| Crystal | Space group | Method | Result | observed |
|---|---|---|---|---|
| KMnFeO4 | Pc | r2SCAN+U | calculated band gap 1.82 eV | - |
| lithium tetrafluoroborate | F222, no. 22 | r²SCAN | formation energy per atom -3.15 eV/atom | LiBF4 (P3121): formation enthalpy = -1839 kJ/mol (298 K, reaction calorimetry) |
| ReCr3B4 | Imm2, no. 44 | GGA-PBE | average volume per atom 8.8 Å³ per atom | - |
| (C2H4O2)2(Cl2) | P-1, no. 2 | r2SCAN+D4 | ρ 1.55 g/cm³; energy above the convex hull of competing phases 197 meV atom⁻¹ | - |
| C2N2S | Cmcm, no. 63 | r2SCAN+D4 | ρ 1.47 g/cm³; energy above the convex hull of competing phases 666 meV atom⁻¹ | - |
| K4ZnAs2 | R-3m | r2SCAN+rVV10 | average volume per atom 35.7 Å³ per atom | volume = 36.67 Å³/atom (293 K, diffraction) |
| bromine trifluoride | Cmc21, no. 36 | r2SCAN+rVV10 | ρ 3.81 g/cm³; energy above the convex hull of competing phases -27 meV atom⁻¹; cohesive energy 1.99 eV/atom | - |
| Co3H | P-3m1, no. 164 | r²SCAN | magnetic moment per atom 0.00 Bohr magnetons per atom | - |